arsenic trioxide (R3m) by r2SCAN+D3(BJ) => mean atomic volume 18 A^3/atom; vs expt.: As2O3 (P21/c): volume = 16.34 Å³/atom (298 K, diffraction)
B5PBi2Sb2 (I-4m2) by PET-OMAD-S (machine-learned potential) => bulk modulus B0 98 GPa
CaCrF6 (R-3m), using the SrCrF6 cell parameters by mBEEF => net magnetization 0.2 μ_B/atom
Ba3In2As2P2 (Cm) by r2SCAN0 => calculated lowest direct bandgap 1.880 eV